First-principles data

Crystal; Space group; Case; Method; Remark; Result; lab value
CdCoC2O6; R-3; neutral Co vacancy, 40-atom cell; LC-ωPBE; doubtful; calculated widest gap near the Fermi level 6.107 eV; -
CaZrN2; R-3m; neutral H interstitial, 28-atom cell; HSE; -; "calculated widest gap near the Fermi level 1.371 eV; calculated gap between filled and empty levels 0.000 eV"; -
Rb2PdH4; I4/mmm; K substituting for Rb, 1 in 8; HISS; -; "calculated widest gap near the Fermi level 4.333 eV; calculated gap between filled and empty levels 4.333 eV"; -
RhBr3; -; 2D slab; HISS; -; "calculated widest gap near the Fermi level 3.642 eV; calculated gap between filled and empty levels 3.642 eV"; -
monoclinic In2Ga2S3Se3; Cm; neutral Va_In (5-fold site), simulation box of 30 atoms; r2SCAN+D3(BJ); -; "calculated widest gap near the Fermi level 0.796 eV; calculated gap between filled and empty levels 0.000 eV"; -
tetragonal SrCuAs; I41md; -; r²SCAN; -; "calculated widest gap near the Fermi level 0.202 eV; calculated gap between filled and empty levels 0.202 eV"; -
InGaAl4Sb6; Pm; neutral Ga vacancy, 48-atom cell; HSE; -; "calculated widest gap near the Fermi level 0.793 eV; net spin moment of the cell 1 μB; largest spin moment on one atom 0.179 μB"; -
rhombohedral AgVF6; R-3; -; HSEsol; -; "calculated widest gap near the Fermi level 2.623 eV; calculated gap between filled and empty levels 2.623 eV"; -
wurtzite ZnTe; P63mc; Be substituting for Zn, 1 in 18; GW (G0W0@r2SCAN); -; "calculated widest gap near the Fermi level 2.568 eV; calculated gap between filled and empty levels 2.568 eV"; ZnTe (P63mc): band gap = 2.3 eV (nanostructure, micro-photoluminescence of single nanowires at room temperature)
orthorhombic Al3P2As; Cmc21; Pb_Al (site 2 of 3), substituted fraction x = 1/36; PBEsol+D3(BJ); -; "calculated widest gap near the Fermi level 1.018 eV; calculated gap between filled and empty levels 0.000 eV"; -
Mg2ZrTiN4; P2/m; C substituting for N (next to 3 Mg, 1 Ti and 2 Zr), 1 in 16; GGA-PBEsol; -; "calculated widest gap near the Fermi level 0.464 eV; calculated gap between filled and empty levels 0.000 eV"; -
rhombohedral MgIn2HfO6; R3; neutral Va_In (site 1 of 2), simulation box of 40 atoms; N12-SX; -; "calculated widest gap near the Fermi level 2.245 eV; calculated gap between filled and empty levels 1.864 eV; net spin moment of the cell 3 μB; largest spin moment on one atom 0.635 μB"; -